Computed values

compound  theory  remark  ω$_{max}$(Γ) [cm^-1]  measured
HP3-silicon disulfide  revPBE+D3(BJ)  doubtful: it relaxed to a cell whose proportions differ from the given one's by over 8%; without LO-TO splitting  554  SiS2 (bulk chain structure of edge-sharing tetrahedra, Ibam): highest zone-centre phonon = 630 cm⁻¹ (Raman)